DFT results

Nb$_3$AlN$_4$ [P$\bar{6}$m2]
functional: PBE
density of states within about 0.2 eV of the Fermi energy: 0.045 states/eV per atom

MnPtSb [P$\bar{4}$3m]
functional: WC
degree of spin polarisation around E$_F$: 3.95 %
maximum atom-resolved spin moment: 3.758 Bohr magnetons
observed: MnPtSb (F-43m): ordered moment = 4.02 μB (for Mn, the spin part alone, by x-ray magnetic circular dichroism)